Compound  Space group  Case  observed  Theory  Calculated band gap [eV]
CsKBr2  Fm-3m  -  -  DFT-LDA  4.24
ordered CdBr<sub>1.5</sub>Cl<sub>1.5</sub>  No. 5  -  -  WC  2.53
Al3B4N7  R3m  -  -  r2SCAN meta-GGA  3.68
Be<sub>2</sub>ZnSSe<sub>2</sub>  No. 36  -  -  HSE06 hybrid DFT  4.19
ZrMo3CN  Imm2  -  -  HSE06 hybrid DFT  0.00
Na<sub>4</sub>ZnSb<sub>2</sub>  No. 166  -  -  rMGGAC  1.51
Mo<sub>3</sub>Rh<sub>2</sub>Ni  No. 187  -  -  DFT (PBEsol)  0.00
Rb4Li2BiSb  Amm2  +3% uniaxial strain along [001], other dimensions held  -  DFT-LDA  0.35
Rh2IrCu3  Amm2  -  -  SOGGA  0.00
Mg3Ca  I4/mmm  on the lattice of Mg3Y  -  r2SCAN meta-GGA  0.00
TiSTe  P-3m1  -4.5% biaxial strain in the (0001) plane, other dimensions held  -  HSE06 hybrid DFT  0.00
1T-tantalum(IV) telluride  No. 164  -  TaTe2 (C2/m): band gap 0 eV (metallic, no gap)  SCAN+rVV10  0.00
CdAsS<sub>2</sub>Br  No. 12  -  -  revPBE0  2.46
AgAlO2  I-42d  -  AgAlO2 (orthorhombic β, Pna21): band gap 2.95 eV  WC  0.61
Na<sub>2</sub>Li<sub>2</sub>CaP<sub>2</sub>  No. 166  uniaxial strain ε = -0.8% along [1-100]  -  DFT-LDA  1.12
MgCdZn<sub>2</sub>S<sub>4</sub>  No. 111  +2% (001) biaxial strain, out-of-plane dimension fixed  -  DFT (PBEsol)  1.84
Cd<sub>3</sub>HgSb<sub>4</sub>As<sub>4</sub>  No. 160  +4.5% (0001) biaxial strain, out-of-plane dimension fixed  -  HSE06 hybrid DFT  0.00
CsKAg<sub>2</sub>Te<sub>2</sub>  No. 164  -  -  r2SCAN meta-GGA  0.94
TiTaSi<sub>2</sub>  No. 26  -  -  HSE06 hybrid DFT  0.00
HfSnS<sub>2</sub>Te<sub>2</sub>  No. 156  -  -  MS-B86bl  0.00
IrRhCdGa  No. 216  -  -  MS2  0.00
CoFe  R-3m  -  CoFe (phase not stated): band gap 0 eV (metallic, no gap)  HSE06 hybrid DFT  0.00
RuIr2CuAl4  P4mm  -  -  DFT-LDA  0.00
Rh<sub>3</sub>Cu  No. 123  -  -  HSE03  0.00